PET-MAD-S 1.6 (machine-learned potential) gives C1 Ge1 Sn2 (space group P$\bar{4}$m2) a VRH shear modulus G of 36.82 GPa, an aggregate Young's modulus Y (VRH) of 95.74 GPa, a single-crystal elastic constant C11 of 127.5 GPa, a single-crystal elastic constant C12 of 47.54 GPa, a single-crystal elastic constant C13 of 61.38 GPa and a single-crystal elastic constant C33 of 122.9 GPa.
GFN1-xTB (tight binding) predicts that ordered PbSe$_{0.5}$Te$_{0.5}$ (space group Pm) (under biaxial strain of +3% in the (010) plane) has an energy difference ΔE with respect to the unstrained lattice of 13.27 meV/atom and an average in-plane stress (tensile positive) of 2.107 GPa.
PET-OMat-S (machine-learned potential) gives In1 Li2 Pd1 (space group F$\bar{4}$3m) (uniaxially strained by -1% along [111]) an energy difference ΔE with respect to the unstrained lattice of 0.423 meV/atom and a uniaxial normal stress (compression negative) of -0.861 GPa.
PBE0@PBE gives GaAl2BN4 (space group Ama2) a computed E$_{gap}$ of 4.85 eV.
LAK gives fcc Au a single-crystal elastic constant C44 of 16.40 GPa, a Hill-averaged Poisson ratio of 0.443, a polycrystalline longitudinal sound velocity of 2.619 km/s, a transverse elastic wave velocity in the polycrystal of 0.838 km/s and a Debye temperature (elastic) of 106.0 K. As measured, it has a C44 of 42 GPa (cubic, single crystal, 296.5 K), a Poisson's ratio of 0.425 (300 K), a longitudinal speed of sound of 3.24 km/s (293 K, hard drawn), a transverse speed of sound of 1.2 km/s (polycrystal, 295 K) and a Debye temperature of 170 K (approximate).
PBEsol predicts that Al1 Ga2 In1 Sb4 (space group R3m) has an a of 4.407 Å, a c-axis lattice parameter of 43.19 Å, a D$_{calc}$ of 5.269 g cm⁻³ and a nearest-neighbor distance averaged over all atoms of 2.672 Å.
MACE-MPA-0+D3(BJ) (machine-learned potential) predicts that MgZn2O3 (space group P63mc) has an E − E(P3m1 order, 33% unlike pairs) of 1.229 meV/atom.
PBE+U gives Fe2 Gd1 Ni8 Tm1 (space group Pmm2) (remark: 4f levels left out) a computed k-mesh bandgap (can be wider than the actual bandgap, values under 0.1 eV given as 0) of 0.00 eV.
r2SCAN+rVV10 predicts that Cs2 O1 (space group Pnma) has a computed E$_{gap}$ of 2.05 eV. Experiment gives Cs2 O1 (R-3m) an optical gap of 1.65 eV (an indirect edge, at 4.2 K, by optical absorption).
PBEsol gives Ag2 Mn1 Sn1 (space group Fm$\bar{3}$m) a ΔE$_{f}$ of 0.17 eV/atom.
PBE+U predicts that Eu1 P1 Rh2 Si1 (space group I4/mmm) has a net magnetic moment μ of 0.00 μB per atom.
PBE predicts that ordered NiGe$_{0.5}$Si$_{0.5}$ (space group P2$_{1}$/m) (under an applied pressure of 6 GPa) has an a of 5.238 Å, a lattice parameter b of 3.367 Å, a c-axis lattice parameter of 5.674 Å, a D$_{calc}$ of 7.238 g cm⁻³, a nearest-neighbor distance averaged over all atoms of 2.296 Å and a shortest center-to-vertex distance in the Ni coordination polyhedron of 2.269 Å.
PET-OMAD-S (machine-learned potential) gives Hf1 N2 Ta1 (space group P$\bar{6}$m2) (uniaxially strained by +1% along [0001]) a lowest optical-branch frequency at the BZ center (negative for an imaginary mode) of 110.4 cm-1.
PET-OMAD-S (machine-learned potential) predicts that Sc2 Se1 Te2 (space group R$\bar{3}$m) (remark: doubtful: it includes the strain energy of another functional's geometry) has a ΔE$_{f}$ of -1.36 eV/atom.
PBE predicts that ordered W$_{0.5}$Mo$_{0.5}$O$_{3}$ (space group P4/n) has an average volume per atom of 14.2 Å^3/atom.
r2SCAN gives ordered Cd$_{0.5}$Zn$_{0.5}$O (space group P3m1) (+4.5% (0001) biaxial strain, out-of-plane dimension fixed) a nearest-neighbor distance averaged over all atoms of 2.089 Å, a shortest center-to-vertex distance in the Zn coordination polyhedron of 1.985 Å and a largest Zn–ligand distance in the first coordination shell of 2.121 Å.
r2SCAN gives half-Heusler LiAuSb (uniaxially strained by +3% along [110]) a Fermi-level density of states of 0.411 states/eV per atom, an average Fermi velocity of 8.125 10⁵ m/s, an energy difference ΔE with respect to the unstrained lattice of 1.874 meV/atom and a uniaxial normal stress (compression negative) of 1.112 GPa.
PBEsol predicts that Bi1 O6 Sc2 Ti1 (space group R3) has a D$_{calc}$ of 5.992 g cm⁻³, a nearest-neighbor distance averaged over all atoms of 2.039 Å, an a of 5.450 Å and a ⟨d⟩ from the Sc site to its 6 NNs of 2.128 Å.
r2SCAN gives rutile GeO$_{2}$ (under biaxial strain of +1.5% in the (001) plane) an energy difference ΔE with respect to the unstrained lattice of 4.931 meV/atom and an average in-plane stress (tensile positive) of 5.877 GPa.
LDA predicts that Al4 Co1 Ni1 (space group R$\bar{3}$m) has a D$_{calc}$ of 4.324 g cm⁻³, a nearest-neighbor distance averaged over all atoms of 2.403 Å, an a of 3.936 Å, a c-axis lattice parameter of 19.37 Å and a mean first-shell distance ⟨R⟩ for the Al site of 2.568 Å.
PW91 predicts that ordered MoSe$_{1.5}$Te$_{0.5}$ (space group P3m1) has a computed smallest direct gap of 0.841 eV. In experiments on MoSe1.5Te0.5 (alloy, P63/mmc), the optical gap is 1.42 eV (1 layer, photoluminescence peak).
PBEsol predicts that anatase TiO$_{2}$ (space group I4$_{1}$/amd) (uniaxially strained by -1% along [110]) (remark: without LO-TO splitting) has a highest optical phonon frequency at Γ of 632 cm-1. In experiments on unstrained TiO2 (anatase, I41/amd), the highest zone-centre phonon is 639 cm⁻¹ (powder, Raman).
r2SCAN+D3(BJ)-ATM gives Bi1 Nb1 Si2 (space group P6$_{3}$mc) a computed E$_{gap}$ of 0.00 eV.
optB88-vdW gives Te2 W1 (space group R3m) a computed smallest direct gap of 0.949 eV.